TaRuAl in Cmcm by HSE06 → density of states within about 0.2 eV of the Fermi level 0.255 states/eV per atom
Ca2BrCl7 in P1 by PBEsol → longitudinal speed of sound in a polycrystal 3.136 km/s, transverse speed of sound in a polycrystal 1.763 km/s, elastic Debye temperature 195.8 K
PdGa in #221 by LAK → density of states within about 0.2 eV of the Fermi level 0.335 states/eV per atom, mean Fermi velocity 9.094 10⁵ m/s
SiGe in #8, under an applied pressure of 3 GPa by HSE06 → calculated band gap 0.96 eV; vs measured: Si0.5Ge0.5 (alloy, amorphous): optical gap 1.45 eV (film, hydrogenated a-Si,Ge:H, about 50 at.% Ge, glow discharge, Tauc plot)
Sc3Zn4Si2 in P-62m by LDA → density of states within about 0.2 eV of the Fermi level 0.345 states/eV per atom
TaSnS3Te in #156 by LDA → energy of formation -0.64 eV/atom
RbK3S2 in #115 by HSE06 → lowest optical phonon at the zone centre (negative if imaginary) 63.79 cm⁻¹
fluorite-type lutetium dihydride by PBEsol (remark: without LO-TO splitting) → top optical phonon 1200 cm-1; vs measured: highest zone-centre phonon 1200 cm⁻¹ (powder, Raman spectroscopy)